Formula & Space group & Case & Theory & Result & experiment \\
\hline
monoclinic NbCuO3 & C2/m & (100) plane strained biaxially by +3% & DFT-r2SCAN & lowest ω_opt(Γ) (< 0 if imaginary) 39.88 cm⁻¹ & - \\
PbSnSe2 & P4/mmm & -1.6% biaxial strain in the (001) plane & BEEF-vdW & lowest ω_opt(Γ) (< 0 if imaginary) -62.58 cm⁻¹ & - \\
geikielite (MgTiO3) & R-3 & - & DFT-PBEsol & lowest ω_opt(Γ) (< 0 if imaginary) 222.0 cm⁻¹; orientationally averaged electronic relative permittivity εr,∞ 4.754; polarization-averaged long-wavelength refractive index 2.180; birefringence Δn (ne − no) -0.292 & refractive index = 2.19 (geikielite (hexagonal), mean index) \\
orthorhombic AlGaNSb & Pmc21 & - & PET-OMAD-S (machine-learned potential) & lowest ω_opt(Γ) (< 0 if imaginary) 65.58 cm⁻¹ & - \\
trigonal W2InScO8 & P-3m1 & - & PET-OMat-S (machine-learned potential) & lowest ω_opt(Γ) (< 0 if imaginary) 21.75 cm⁻¹ & - \\
orthorhombic zinc tantalate & Imm2 & - & DFT-PBEsol & lowest ω_opt(Γ) (< 0 if imaginary) 88.36 cm⁻¹; orientationally averaged electronic relative permittivity εr,∞ 5.665; polarization-averaged long-wavelength refractive index 2.380 & - \\
rock-salt PbSe & Fm-3m & -3.6% uniaxial strain along [111] & DFT-HSE06 & lowest ω_opt(Γ) (< 0 if imaginary) 21.30 cm⁻¹ & - \\
orthorhombic Al3CuRu2 & Amm2 & - & DFT-HSE06 & lowest ω_opt(Γ) (< 0 if imaginary) 95.28 cm⁻¹ & - \\
rhombohedral CoLaH6 & R-3m & (0001)-plane biaxial strain: -1.5%, cell clamped out of plane & DFT-r2SCAN & lowest ω_opt(Γ) (< 0 if imaginary) 109.6 cm⁻¹; orientationally averaged electronic relative permittivity εr,∞ 6.602; polarization-averaged long-wavelength refractive index 2.569; birefringence Δn (ne − no) 0.048 & - \\
orthorhombic boron nitride & Fmm2 & under +6.75% shear between [001] and [100] & DFT (LDA) & lowest ω_opt(Γ) (< 0 if imaginary) 759.5 cm⁻¹ & - \\
tetragonal In3Ru & P42/mnm & under +1.2% shear between [001] and [110] & PET-MAD-S 1.6 (machine-learned potential) & lowest ω_opt(Γ) (< 0 if imaginary) 57.44 cm⁻¹ & - \\
Cu2SnCl6 & R-3 & - & DFT (LDA) & lowest ω_opt(Γ) (< 0 if imaginary) 18.54 cm⁻¹ & - \\
monoclinic K2TeBr3Cl3 & Cm & - & DFT-r2SCAN & lowest ω_opt(Γ) (< 0 if imaginary) -26.32 cm⁻¹; orientationally averaged electronic relative permittivity εr,∞ 3.461; polarization-averaged long-wavelength refractive index 1.860 & - \\
tetragonal Pb5SSe3Te & I4mm & uniaxial strain ∥ [001]: -1.5% & DFT-r2SCAN & lowest ω_opt(Γ) (< 0 if imaginary) -63.07 cm⁻¹ & - \\
gamma-InSe & R3m & - & r2SCAN+D3(BJ) & lowest ω_opt(Γ) (< 0 if imaginary) 40.46 cm⁻¹; average κL at 300 K 8.724 W/(m·K); κL perpendicular to c at 300 K 12.30 W/(m·K); c-axis lattice thermal conductivity at 300 K 1.579 W/(m·K); Tr(κL)/3 at 300 K with zero isotopic mass variance 8.911 W/(m·K) & thermal conductivity = 8.5 W/(m K) (in the basal plane, 295 K, beam-offset time-domain thermoreflectance), thermal conductivity = 10.42 W/(m K) (γ, in the basal plane), thermal conductivity = 0.76 W/(m K) (γ, along c) \\
orthorhombic Mn2B2Si & Cmmm & (001) plane strained biaxially by -0.8% & DFT-r2SCAN & lowest ω_opt(Γ) (< 0 if imaginary) 189.2 cm⁻¹ & - \\
LaRhGa5 & P4/mmm & - & PET-OMAD-S (machine-learned potential) & lowest ω_opt(Γ) (< 0 if imaginary) 69.31 cm⁻¹ & - \\
AlVO4 & F-43m & - & PBEsol+U & lowest ω_opt(Γ) (< 0 if imaginary) -57.60 cm⁻¹ & - \\
La4Ag3Zn & P4/mmm & at 8 GPa & DFT-r2SCAN & lowest ω_opt(Γ) (< 0 if imaginary) 42.73 cm⁻¹ & - \\
tetragonal ZnRu2V & P4/mmm & uniaxial strain ∥ [110]: -1.5% & DFT-r2SCAN & lowest ω_opt(Γ) (< 0 if imaginary) 70.46 cm⁻¹ & - \\
cubic Ni5Sc & F-43m & (111) plane strained biaxially by +0.8% & DFT-HSE06 & lowest ω_opt(Γ) (< 0 if imaginary) 113.5 cm⁻¹ & - \\
monoclinic zirconium titanate & Pc & keeping the HfZrO4 lattice & PET-OMat-S (machine-learned potential) & lowest ω_opt(Γ) (< 0 if imaginary) 84.48 cm⁻¹ & - \\
monoclinic VCu2TeS3 & Cm & (001) plane strained biaxially by +0.75% & r2SCAN+D3(BJ) & lowest ω_opt(Γ) (< 0 if imaginary) 77.87 cm⁻¹ & - \\
rhombohedral AlKC2O6 & R-3 & - & SevenNet-0 (machine-learned potential) & lowest ω_opt(Γ) (< 0 if imaginary) 111.2 cm⁻¹ & - \\